formula, space group, system, functional, remark, result, measured
ZrBi₂BaO₆, R3̄, at a pressure of 4.5 GPa, WC, -, average volume per atom 16 Å3/atom, -
zinc-blende MgTe, -, uniaxially strained by +2% along [001], PBEsol+D3(BJ)-ATM, -, min. optical phonon freq. at Γ (imag. as negative) 247.1 cm^-1; direction-averaged optical dielectric constant 5.620; mean long-wavelength refractive index 2.371; birefringence (ne − no) 0.010, -
cubic double perovskite TaScBa₂O₆, -, -, SCAN+rVV10, -, average volume per atom 14 Å3/atom, -
Au₃CsTe₂, P3̄m1, -, r2SCAN meta-GGA, doubtful: it relaxed to a cell whose proportions differ from the given one's by over 8%, E_form -0.5 eV/atom, -
Ag₅ScSi, P4/mmm, -, HSE06 hybrid DFT, -, calculated E_gap 0.0 eV, -
ordered Sn₀.₅Ge₁.₅C, Cm, -, DFT-LDA, -, min. optical phonon freq. at Γ (imag. as negative) 78.63 cm^-1, -
NbNi2Si2, I4/mmm, -, DFT (PBEsol), -, density of electronic states g(E) within roughly 0.2 eV on either side of the Fermi level 0.600 states/eV per atom; arithmetic mean of the Voigt and Reuss shear moduli 87.18 GPa; Young's modulus (Voigt–Reuss–Hill average) 229.6 GPa; C11 284.3 GPa; C12 165.1 GPa; C13 163.8 GPa, -
Cu₂NiMn, I4̄m2, -, HSE06 hybrid DFT, -, magnetic moment 1.2 μB/atom, -
ordered K₀.₅Li₀.₅CuBr₂, I222, -, optB88-vdW, -, calculated E_gap 1.7 eV, -
ZrHfSi, P4/nmm, in the HfTiSi lattice, HSE06 hybrid DFT, -, calculated E_gap 0.0 eV, -
SrAl2P2, P63/mmc, on the lattice of SrAl2As2, HSE06 hybrid DFT, -, calculated E_gap 0.8 eV, -
ordered Cs₀.₅Rb₀.₅AlS₂, C2, -, r2SCAN meta-GGA, -, hole eff. mass (directional harmonic avg.) 1.840 m₀; ω_max(Γ) of the simulation cell 527.8 cm^-1; formation energy referenced to the C2/c phases of RbAlS₂ and CsAlS₂ 3.710 meV per atom, -
Cu₂AuPS₄, I4̄2m, -, DFT (PBEsol), doubtful, direction-averaged optical dielectric constant 12.13; mean long-wavelength refractive index 3.483, -
WFe4, I4/mmm, -, r2SCAN meta-GGA, -, magnetic moment 1.8 μB/atom, -
Cs2TiSe3, Cmcm, on the lattice of Cs2ZrSe3, DD-r2SCANH, -, calculated smallest direct gap 2.887 eV, -
CrFe2I6, C2/m, -, rVV10, -, magnetic moment 1.2 μB/atom, -
GaPdLaCa, F4̄3m, -, r2SCAN meta-GGA, -, E_form -0.6 eV/atom, -
Cd5Hg3S8, P3m1, -3% biaxial strain in the (0001) plane, DFT (PBEsol), -, elastic strain energy 13.41 meV per atom; average in-plane stress (tensile positive) -2.865 GPa, -
Ti₂Sc₂O₇, C2/m, -, AM05, -, E_form -3.4 eV/atom, -
AgBaI₂Br, C2, -, r2SCAN+D3(BJ), without LO-TO splitting, highest optical phonon frequency at Γ 146 cm^-1, -
BeCsAs, P6̄m2, -, r2SCAN meta-GGA, -, average volume per atom 26 Å3/atom, -
Tl3In5S4, P3m1, -, DFT-LDA, doubtful: it includes the strain energy of another functional's geometry, formation energy referenced to the P3̄m1 phases of In₂S and Tl₂S -0.640 meV per atom, -
InGa3P2Sb2, R3m, on the lattice of InGa3As2Sb2, r2SCAN meta-GGA, -, calculated E_gap 0.0 eV, -
B19 AuTi martensite, -, "(100) biaxial strain, ε = -2%", TPSS, -, density of electronic states g(E) within roughly 0.2 eV on either side of the Fermi level 0.863 states/eV per atom; mean carrier speed at the Fermi energy 3.169 10⁵ m/s; spin polarisation of the electronic states near the Fermi level 18.97 %; maximum local spin moment 0.726 μB, "unstrained AuTi (orthorhombic Pmma): ordered moment = 0.15 μB (for Ti, neutron diffraction)"